Calculated properties

We ran r2SCAN meta-GGA on RhV2C (P6_3/mmc) and found that its heat of formation is -0.55 eV/atom.
We ran r2SCAN meta-GGA on Zr2Tb2O7 (Fd-3m) and found that its heat of formation is -3.80 eV/atom.
When Ca5Ir19P12 (P-62m) is calculated with r2SCAN meta-GGA, the heat of formation is -0.80 eV/atom.
We ran r2SCAN meta-GGA on AlFe8NbHf2 (P3m1) and found that its heat of formation is -0.17 eV/atom.
When BaCaSn (Pnma) is calculated with HSE06 hybrid DFT, the heat of formation is -0.77 eV/atom.
We ran r2SCAN meta-GGA on BiIn2 (P6_3/mmc) and found that its heat of formation is 0.03 eV/atom.
When Nd2BC (C2/m) is calculated with optB86b-vdW, the heat of formation is -0.34 eV/atom.
When Rh6CaGe3Sb (P-6m2) is calculated with r2SCAN meta-GGA, the heat of formation is -0.66 eV/atom.
We ran r2SCAN meta-GGA on Pt3Ru3Nb2 (Pmmm) and found that its heat of formation is -0.54 eV/atom.
When ferrous pseudobrookite (Ti2FeO5) is calculated with HSE06 hybrid DFT, the heat of formation is -2.82 eV/atom.
When RuSi4P4 (P1) is calculated with r2SCAN+rVV10, the heat of formation is -0.42 eV/atom.
When Zr3In2Te6 (C2/m) is calculated with r2SCAN+rVV10, the heat of formation is -0.81 eV/atom.
We ran r2SCAN meta-GGA on ScHBr2 (Immm) and found that its heat of formation is -1.42 eV/atom.
We ran r2SCAN meta-GGA on CdHg2Te2Se (Cmc2_1) and found that its heat of formation is -0.35 eV/atom.
We ran r2SCAN+rVV10 on InYTe2 (R-3m) and found that its heat of formation is -1.14 eV/atom.
When FeO (Immm) is calculated with r2SCAN+U, the heat of formation is -1.41 eV/atom. When FeO (Fm-3m) is measured, the formation enthalpy is -272 kJ/mol (powder, tabulated thermochemical value).